Computed values

When LiPrGe₂ (Pnma) is calculated with r2SCAN meta-GGA, the volume is 21 Å³ per atom. As measured, it has a volume of 20.54 Å³/atom (200 K, diffraction).

When Pb4FeSb6S14 (P21/c) is calculated with r2SCAN meta-GGA, the volume is 25 Å³ per atom. When it is measured, the volume is 23.81 Å³/atom (diffraction).

We ran r2SCAN+rVV10 on Mg₇InBi₆ (R3) and found that its volume is 30 Å³ per atom.

We ran r2SCAN meta-GGA on SrPtZn₁₁ (C2/m) and found that its volume is 16 Å³ per atom.

We ran r2SCAN meta-GGA on La₄Ge₂Sb (I4̄2d) and found that its volume is 31 Å³ per atom.

When Ta5NbRu4 (C2/m) is calculated with r2SCAN meta-GGA, the volume is 16 Å³ per atom.

We ran r2SCAN+rVV10 on KZnUTe3 (P21/m) and found that its volume is 35 Å³ per atom.

We ran r2SCAN meta-GGA on CrRh₃Ga₂ (P3̄m1) and found that its volume is 14 Å³ per atom.

We ran r2SCAN meta-GGA on Ca₁₄LaMg (P4/mmm) and found that its volume is 41 Å³ per atom.

We ran r2SCAN meta-GGA on Zr₂CuAl₅ (Pbam) and found that its volume is 17 Å³ per atom.

We ran r2SCAN meta-GGA on PbCd₂F₆ (C2/m) and found that its volume is 18 Å³ per atom.

We ran r2SCAN meta-GGA on Mg₃Zr₅ (Pmm2) and found that its volume is 23 Å³ per atom.

When Ni₁₂GaSn₃ (P4/mmm) is calculated with r2SCAN meta-GGA, the volume is 12 Å³ per atom.

When Ta₂MnAl₃ (P6₃/mmc) is calculated with r2SCAN meta-GGA, the volume is 15 Å³ per atom.

When Y₂MnSe₄ (Fd3̄m) is calculated with r2SCAN+rVV10, the volume is 27 Å³ per atom.

When ZrTaC₂ (P4/mmm) is calculated with r2SCAN meta-GGA, the volume is 12 Å³ per atom.

When K₂HAsO₄·6H₂O (Cc) is calculated with r2SCAN meta-GGA, the volume is 10 Å³ per atom.

We ran r2SCAN+U on Cs₂UCl₄F₂ (P1̄) and found that its volume is 30 Å³ per atom.

We ran r2SCAN meta-GGA on Pd₂Au₃Bi₄ (C2/m) and found that its volume is 23 Å³ per atom.

We ran r2SCAN meta-GGA on Co₃Sn₂ (R3̄m) and found that its volume is 16 Å³ per atom.

When SrMg4Zn (Pmma) is calculated with r2SCAN meta-GGA, the volume is 26 Å³ per atom.

We ran r2SCAN meta-GGA on Zr₃Co₈Ni (R3m) and found that its volume is 13 Å³ per atom.

When Sr₃FeN₃ (Cmcm) is calculated with r2SCAN meta-GGA, the volume is 18 Å³ per atom.

We ran r2SCAN+U on Ba4NpPu3O12 (R-3) and found that its volume is 17 Å³ per atom.